## ScHf3Ti2 [P-62m, #189]
MACE-MPA-0 (machine-learned potential) results
Voigt–Reuss–Hill shear modulus: 50.04 GPa
Hill-averaged Young's modulus: 130.1 GPa
elastic constant C11: 178.2 GPa
elastic constant C12: 79.47 GPa
elastic constant C13: 67.72 GPa
elastic constant C33: 186.2 GPa

## TiNi2Pb [Fm-3m]
MACE-MPA-0 (machine-learned potential) results
Voigt–Reuss–Hill shear modulus: 24.82 GPa
Hill-averaged Young's modulus: 70.15 GPa
elastic constant C11: 144.9 GPa
elastic constant C12: 130.0 GPa
elastic constant C44: 52.20 GPa
polycrystalline Poisson's ratio ν (Hill average): 0.413

## Ti3MoAl2 [P-3m1, #164]
PET-OMat-S (machine-learned potential) results
Voigt–Reuss–Hill shear modulus: 50.37 GPa
Hill-averaged Young's modulus: 134.2 GPa
elastic constant C11: 219.2 GPa
elastic constant C12: 114.8 GPa
elastic constant C13: 73.80 GPa
elastic constant C33: 235.8 GPa

## Sr2K3TlO4 [Cm, #8]
r2SCAN+D3(BJ) results
Voigt–Reuss–Hill shear modulus: 14.07 GPa
Hill-averaged Young's modulus: 36.38 GPa
maximum phonon frequency at Γ (simulation cell): 425.4 cm-1
energy relative to the composition-weighted average of SrTl2O2 and SrK2O2 in their R-3m forms: -95.09 meV atom⁻¹
polycrystalline Poisson's ratio ν (Hill average): 0.293
longitudinal sound speed in the polycrystalline material: 3.281 km s⁻¹

## NbTiSi4 [C2/m, #12]
PET-OMAD-S (machine-learned potential) results
Voigt–Reuss–Hill shear modulus: 67.36 GPa
Hill-averaged Young's modulus: 175.1 GPa
polycrystalline Poisson's ratio ν (Hill average): 0.300
longitudinal sound speed in the polycrystalline material: 6.896 km s⁻¹
polycrystalline transverse sound velocity: 3.689 km s⁻¹
θD from the mean sound velocity: 507.1 K

## In2Al4AsPSb4 [Cm, #8]
PET-MAD-S 1.6 (machine-learned potential) results
Voigt–Reuss–Hill shear modulus: 26.73 GPa
Hill-averaged Young's modulus: 68.79 GPa
maximum phonon frequency at Γ (simulation cell): 345.6 cm-1
energy relative to the composition-weighted average of InAl2PSb2 and InAl2AsSb2 in their P3m1 forms: -0.444 meV atom⁻¹
polycrystalline Poisson's ratio ν (Hill average): 0.287
Vickers hardness predicted by an empirical model: 4.036 GPa

## distrontium germanide [Fm-3m, #225]
r2SCAN results
Voigt–Reuss–Hill shear modulus: 19.26 GPa
Hill-averaged Young's modulus: 47.61 GPa
elastic constant C11: 69.09 GPa
elastic constant C12: 10.46 GPa
elastic constant C44: 14.45 GPa
maximum phonon frequency at Γ (simulation cell): 152.8 cm-1

## Sr2Zn2GeSn [P-6m2, #187]
PET-OMat-S (machine-learned potential) results
Voigt–Reuss–Hill shear modulus: 28.25 GPa
Hill-averaged Young's modulus: 68.14 GPa
elastic constant C11: 100.3 GPa
elastic constant C12: 20.42 GPa
elastic constant C13: 24.64 GPa
elastic constant C33: 39.37 GPa

## Y6InBiCO [F-43m, #216]
MACE-MPA-0 (machine-learned potential) results
Voigt–Reuss–Hill shear modulus: 40.62 GPa
Hill-averaged Young's modulus: 102.0 GPa
maximum phonon frequency at Γ (simulation cell): 417.9 cm-1
energy relative to the composition-weighted average of Y6InBiO2 and Y6InBiC2 in their Fm-3m forms: -28.06 meV atom⁻¹
polycrystalline Poisson's ratio ν (Hill average): 0.256
longitudinal sound speed in the polycrystalline material: 4.394 km s⁻¹

## AgCu6Si [P-6m2, #187]
PET-MAD-S 1.6 (machine-learned potential) results
Voigt–Reuss–Hill shear modulus: 48.07 GPa
Hill-averaged Young's modulus: 128.8 GPa
elastic constant C11: 198.9 GPa
elastic constant C12: 108.0 GPa
elastic constant C13: 88.68 GPa
elastic constant C33: 237.0 GPa

## LaPdBi2 [P4/nmm, #129]
SevenNet-l3i5 (machine-learned potential) results
Voigt–Reuss–Hill shear modulus: 16.97 GPa
Hill-averaged Young's modulus: 46.12 GPa
elastic constant C11: 81.60 GPa
elastic constant C12: 42.02 GPa
elastic constant C13: 43.86 GPa
elastic constant C33: 68.68 GPa

## W2IrAg [Pmmm, #47]
MACE-MPA-0 (machine-learned potential) results
Voigt–Reuss–Hill shear modulus: 106.9 GPa
Hill-averaged Young's modulus: 285.8 GPa
polycrystalline Poisson's ratio ν (Hill average): 0.337
longitudinal sound speed in the polycrystalline material: 4.945 km s⁻¹
polycrystalline transverse sound velocity: 2.450 km s⁻¹
θD from the mean sound velocity: 327.9 K

## ZrNb2Pt [P4_2/mmc, #131]
PET-OMat-S (machine-learned potential) results
Voigt–Reuss–Hill shear modulus: 68.13 GPa
Hill-averaged Young's modulus: 180.2 GPa
elastic constant C11: 306.0 GPa
elastic constant C12: 120.8 GPa
elastic constant C13: 90.60 GPa
elastic constant C33: 310.4 GPa

## InAl2AsPSb [C2, #5]
N12 results
Voigt–Reuss–Hill shear modulus: 34.59 GPa
Hill-averaged Young's modulus: 88.33 GPa
maximum phonon frequency at Γ (simulation cell): 402.2 cm-1
energy relative to the composition-weighted average of InAl2P2Sb and InAl2As2Sb in their Imm2 forms: 0.769 meV atom⁻¹
polycrystalline Poisson's ratio ν (Hill average): 0.277
Vickers hardness predicted by an empirical model: 5.224 GPa

## Ti2GeSi2 [Immm, #71]
PET-OMat-S (machine-learned potential) results
Voigt–Reuss–Hill shear modulus: 80.65 GPa
Hill-averaged Young's modulus: 198.0 GPa
polycrystalline Poisson's ratio ν (Hill average): 0.227
longitudinal sound speed in the polycrystalline material: 6.897 km s⁻¹
polycrystalline transverse sound velocity: 4.097 km s⁻¹
θD from the mean sound velocity: 541.5 K

## W3Ge5As [C2]
PET-MAD-S 1.6 (machine-learned potential) results
Voigt–Reuss–Hill shear modulus: 102.1 GPa
Hill-averaged Young's modulus: 257.3 GPa
polycrystalline Poisson's ratio ν (Hill average): 0.259
longitudinal sound speed in the polycrystalline material: 5.077 km s⁻¹
polycrystalline transverse sound velocity: 2.894 km s⁻¹
θD from the mean sound velocity: 388.5 K

## ullmannite-type IrSbSe [P213]
PBEsol results
Voigt–Reuss–Hill shear modulus: 87.60 GPa
Hill-averaged Young's modulus: 220.1 GPa
elastic constant C11: 297.4 GPa
elastic constant C12: 77.23 GPa
elastic constant C44: 75.15 GPa

## Zr3NiCu2Al3 [P-62m, #189]
EAM (force field) results
Voigt–Reuss–Hill shear modulus: 31.28 GPa
Hill-averaged Young's modulus: 86.30 GPa
elastic constant C11: 149.3 GPa
elastic constant C12: 100.7 GPa
elastic constant C13: 107.4 GPa
elastic constant C33: 145.6 GPa

## CoNiAgAl [Pmm2, #25]
PET-OMat-S (machine-learned potential) results
Voigt–Reuss–Hill shear modulus: 41.98 GPa
Hill-averaged Young's modulus: 113.8 GPa
polycrystalline Poisson's ratio ν (Hill average): 0.355
longitudinal sound speed in the polycrystalline material: 4.867 km s⁻¹
polycrystalline transverse sound velocity: 2.305 km s⁻¹
θD from the mean sound velocity: 326.2 K

## CdSiF6 [R-3, #148]
PET-MAD-S 1.6 (machine-learned potential) results
Voigt–Reuss–Hill shear modulus: 21.34 GPa
Hill-averaged Young's modulus: 50.80 GPa
elastic constant C11: 52.00 GPa
elastic constant C12: -2.86 GPa
elastic constant C13: 24.92 GPa
elastic constant C33: 73.32 GPa

## YAgS2 [P-42_1m, #113]
PET-MAD-S 1.6 (machine-learned potential) results
Voigt–Reuss–Hill shear modulus: 33.10 GPa
Hill-averaged Young's modulus: 85.85 GPa
elastic constant C11: 111.1 GPa
elastic constant C12: 56.84 GPa
elastic constant C13: 48.82 GPa
elastic constant C33: 103.7 GPa

## CaGeTe2 [R-3m, #166]
PET-MAD-S 1.6 (machine-learned potential) results
Voigt–Reuss–Hill shear modulus: 29.29 GPa
Hill-averaged Young's modulus: 71.62 GPa
elastic constant C11: 76.21 GPa
elastic constant C12: 18.35 GPa
elastic constant C13: 30.45 GPa
elastic constant C33: 78.18 GPa

## In3Al2NSb4 [Imm2, #44]
SevenNet-l3i5 (machine-learned potential) results
Voigt–Reuss–Hill shear modulus: 15.94 GPa
Hill-averaged Young's modulus: 42.50 GPa
polycrystalline Poisson's ratio ν (Hill average): 0.333
longitudinal sound speed in the polycrystalline material: 3.509 km s⁻¹
polycrystalline transverse sound velocity: 1.754 km s⁻¹
θD from the mean sound velocity: 191.1 K

## Sb2SSeTe [P21/m]
rVV10 results
Voigt–Reuss–Hill shear modulus: 14.66 GPa
Hill-averaged Young's modulus: 37.50 GPa
polycrystalline Poisson's ratio ν (Hill average): 0.279

## Rb2TlInO4 [P2/m]
PBEsol results
Voigt–Reuss–Hill shear modulus: 39.32 GPa
Hill-averaged Young's modulus: 102.5 GPa
polycrystalline Poisson's ratio ν (Hill average): 0.304
longitudinal sound speed in the polycrystalline material: 4.405 km s⁻¹
polycrystalline transverse sound velocity: 2.337 km s⁻¹

## silver indium ditelluride [P-4m2, #115]
PBEsol results
Voigt–Reuss–Hill shear modulus: 13.84 GPa
Hill-averaged Young's modulus: 37.65 GPa
structural energy difference relative to the I-42d form: 9.51 meV atom⁻¹
polycrystalline Poisson's ratio ν (Hill average): 0.360
longitudinal sound speed in the polycrystalline material: 3.244 km s⁻¹
polycrystalline transverse sound velocity: 1.518 km s⁻¹
observed: AgInTe2 (I-42d): transverse speed of sound = 1.5 km/s (at room temperature, by ultrasonic pulse-echo, on a polycrystal); AgInTe2 (diamond-like, I-42d): longitudinal speed of sound = 3.159 km/s (ceramic, ultrasonic resonance interference)

## CsSrInI6 [P312]
PBEsol results
Voigt–Reuss–Hill shear modulus: 2.25 GPa
Hill-averaged Young's modulus: 6.19 GPa
elastic constant C11: 15.09 GPa
elastic constant C12: 10.55 GPa
elastic constant C13: 6.89 GPa

## Hg4Cd3Se2Te5 [R3m, #160]
PBEsol results
Voigt–Reuss–Hill shear modulus: 13.88 GPa
Hill-averaged Young's modulus: 37.65 GPa
elastic constant C11: 66.58 GPa
elastic constant C12: 34.57 GPa
elastic constant C13: 30.08 GPa
elastic constant C33: 70.80 GPa

## TaSi2C3 [Imm2]
PET-OMat-S (machine-learned potential) results
Voigt–Reuss–Hill shear modulus: 82.86 GPa
Hill-averaged Young's modulus: 217.9 GPa
polycrystalline Poisson's ratio ν (Hill average): 0.315
longitudinal sound speed in the polycrystalline material: 6.884 km s⁻¹
polycrystalline transverse sound velocity: 3.578 km s⁻¹
θD from the mean sound velocity: 525.4 K

## Sr2MgAl2In [Cm]
MACE-MPA-0 (machine-learned potential) results
Voigt–Reuss–Hill shear modulus: 21.48 GPa
Hill-averaged Young's modulus: 53.68 GPa
maximum phonon frequency at Γ (simulation cell): 240.7 cm-1
energy relative to the composition-weighted average of Sr2MgIn3 and Sr2MgAl3 in their Cm forms: 9.287 meV atom⁻¹
polycrystalline Poisson's ratio ν (Hill average): 0.249
longitudinal sound speed in the polycrystalline material: 4.194 km s⁻¹

## Cu4SiGeTe6 [Cm, #8]
SevenNet-0 (machine-learned potential) results
Voigt–Reuss–Hill shear modulus: 8.48 GPa
Hill-averaged Young's modulus: 24.08 GPa
maximum phonon frequency at Γ (simulation cell): 316.6 cm-1
energy relative to the composition-weighted average of Cu2GeTe3 and Cu2SiTe3 in their Imm2 forms: -0.348 meV atom⁻¹
polycrystalline Poisson's ratio ν (Hill average): 0.419
longitudinal sound speed in the polycrystalline material: 3.267 km s⁻¹

## Cd2HgZnSe2S2 [Pmm2]
MACE-MPA-0 (machine-learned potential) results
Voigt–Reuss–Hill shear modulus: 15.89 GPa
Hill-averaged Young's modulus: 42.84 GPa
maximum phonon frequency at Γ (simulation cell): 265.1 cm-1
energy relative to the composition-weighted average of Cd2HgZnSe4 and Cd2HgZnS4 in their Pmm2 forms: 8.687 meV atom⁻¹
polycrystalline Poisson's ratio ν (Hill average): 0.348
longitudinal sound speed in the polycrystalline material: 3.508 km s⁻¹